First-principles data

Crystal & Symmetry & measured & Theory & Result \\
\hline
FeGaMn₃S₆ & P3m1 & - & r²SCAN & computed least direct gap 0.46 eV \\
Li2Y3CuGe3 & Amm2 & - & GGA-PBEsol & computed band gap 0.00 eV \\
weberite-type O₇TaY₃ & C222₁ & - & r²SCANh & net moment 0.00 μB per atom \\
HfO & P-62m & - & r²SCAN & density 12.98 g/cm³; cohesive energy 7.39 eV/atom; states at Fermi level 0.009 per eV per atom \\
Li₂LuO₄Y & I-4m2 & - & DD-r²SCANH with spin-orbit coupling & excess of the least direct gap over the band gap by DD-r2SCANH 0.00 eV \\
MgMnPt₂ & I4/mmm & - & r²SCAN & volume 15.1 Å³ per atom \\
TiCl3 & Cmmm & - & r²SCAN+U+rVV10 & computed band gap 0.78 eV \\
CsLi2Ga2Sn2 & R-3m & - & r²SCAN & density 4.73 g/cm³; cohesive energy 2.65 eV/atom; states at Fermi level 0.25 per eV per atom \\
Sn & Cmcm & - & GGA-PBE & net moment 0.00 μB per atom \\
wurtzite BeSe & P6₃mc & BeSe (sphalerite, F-43m): density = 4.315 g/cm³; BeSe (zincblende, F-43m): smallest direct gap = 5.5 eV (direct gap at zone centre) & HSEsol & computed least direct gap 5.01 eV; density 4.36 g/cm³ \\
InLa₃ & I4/mmm & InLa3 (Pm-3m): volume = 32.88 Å³/atom (diffraction) & r²SCAN & volume 32.5 Å³ per atom \\
KBa2Nb3O10 & Amm2 & - & r²SCAN & density 5.36 g/cm³; cohesive energy 6.31 eV/atom \\
AlCaSi & P2₁/c & - & r²SCAN & net moment 0.00 μB per atom \\
β-Li₃Sb & - & volume = 17.75 Å³/atom (diffraction) & the RPA on the volume (on PBEsol's orbitals) & volume by the RPA 17.10 Å³ per atom \\
Ba₂IrO₆Sc & Fm-3m & - & r²SCAN & volume 13.5 Å³ per atom \\
15R-SZn & - & SZn (sphalerite, F-43m): bulk modulus = 75.2 GPa (adiabatic) & r²SCAN+rVV10 & bulk modulus 81 GPa \\
Ti4Ni3Cu & Pmm2 & - & r²SCAN & net moment 0.00 μB per atom \\
rutile MoO₂ & P4₂/mnm & formation enthalpy = -130 kcal/mol (tetragonal, TiO2 type, 298 K) & r²SCAN+U & energy of formation -2.05 eV per atom \\
ScTaO4 & F-43m & - & HSE & net moment 0.00 μB per atom \\
Cl₃KSc & P6₃/mmc & - & HSEsol & volume 25.9 Å³ per atom \\
Os₃Pt & P6₃/mmc & - & r²SCAN & bulk modulus 392 GPa \\
ZrO2 & C2/m & ZrO2 (monoclinic, P21/c): formation enthalpy = -261.5 kcal/mol (298 K) & GGA-PBEsol & energy of formation -3.43 eV per atom \\
LiLuO₂ & P2₁/m & - & HSE & computed band gap 5.93 eV \\
BaTe & Pm-3m & - & HSE & computed least direct gap 1.72 eV \\